{"formula": "PbSnSTe", "sg": "P4/mmm, tetragonal", "case": "P = 3 GPa", "xc": "optB88-vdW", "average volume per atom [Å3/atom]": 30}
{"formula": "ZnAl2SnO6", "sg": "P-3m1, trigonal", "xc": "MACE-MPA-0+D3(BJ) (machine-learned potential)", "average volume per atom [Å3/atom]": 11}
{"formula": "Fe2PtNi", "sg": "Cmmm", "case": "-3% biaxial strain in the (010) plane", "xc": "DFT-PBEsol", "total magnetic moment per atom [Bohr magnetons per atom]": 1.6}
{"formula": "antimony(III) telluride (Sb2Te3)", "case": "freestanding sheet", "xc": "HSEsol", "theoretical electronic band gap [eV]": 1.0}
{"formula": "CoNiGe2", "sg": "Pmc2_1, orthorhombic", "case": "-0.5% axial strain in the [010] direction", "xc": "MACE-MPA-0 (machine-learned potential)", "average volume per atom [Å3/atom]": 13}
{"formula": "Ba2H3NO6", "sg": "P-62m", "expt.": "size of the birefringence 0.08 (at 589.6 nm, retardation in a polarizing microscope)", "xc": "DFT-PBE", "average electronic part of the relative permittivity": 2.850, "directionally averaged long-wavelength refractive index": 1.688, "birefringence Δn (ne − no)": -0.046}
{"formula": "InTeI", "case": "freestanding sheet, uniaxial strain εxx = +1.5%, x ∥ shortest lattice vector", "xc": "RPBE", "E_vac − E_CBM [eV]": 4.2}
{"formula": "IrMoO5", "sg": "Pmma", "case": "+2.4% shear strain between [001] and [010]", "xc": "DFT-r2SCAN", "density of states within about 0.4 eV of the Fermi energy [states/eV per atom]": 0.345, "total energy per atom referenced to zero strain [meV/atom]": 1.314, "τ [GPa]": 1.572}
{"formula": "In4SeS3", "sg": "Pm", "xc": "WC", "harmonic mean of the directional hole effective masses [m₀]": 0.305}
{"formula": "MgZnO2", "sg": "P4/mmm, tetragonal", "case": "-0.8% axial strain in the [110] direction", "xc": "rigid-ion Morse (force field)", "average volume per atom [Å3/atom]": 9}
{"formula": "GaAl3O6", "sg": "R3, rhombohedral", "case": "biaxial ε∥ = +1.2%, (0001) plane", "xc": "PBE+D3", "electron effective mass [m₀]": 0.36}
{"formula": "MgZnSe2", "sg": "P3m1, trigonal", "case": "biaxial ε∥ = -0.8%, (0001) plane", "xc": "PET-OMAD-S+D3(BJ) (machine-learned potential)", "average volume per atom [Å3/atom]": 23}
{"formula": "half-Heusler TaFeSb", "xc": "PET-OMat-S (machine-learned potential)", "frequency of the lowest Γ-point optical mode (negative values denote imaginary frequencies) [1/cm]": 173.5}
{"formula": "FeCrSi2", "sg": "P2_1, monoclinic", "case": "+1.5% axial strain in the [100] direction", "xc": "DFT-PBE", "total magnetic moment per atom [Bohr magnetons per atom]": 0.3}
{"formula": "HfGe2SiO8", "sg": "P3", "xc": "DFT-PBE", "remark": "doubtful", "harmonic mean of the directional hole effective masses [m₀]": 2.788}
{"formula": "Li4Co4PAs3", "sg": "Amm2, orthorhombic", "xc": "DFT-PBE", "remark": "doubtful: it includes the strain energy of another functional's geometry", "formation energy [eV atom⁻¹]": -0.5}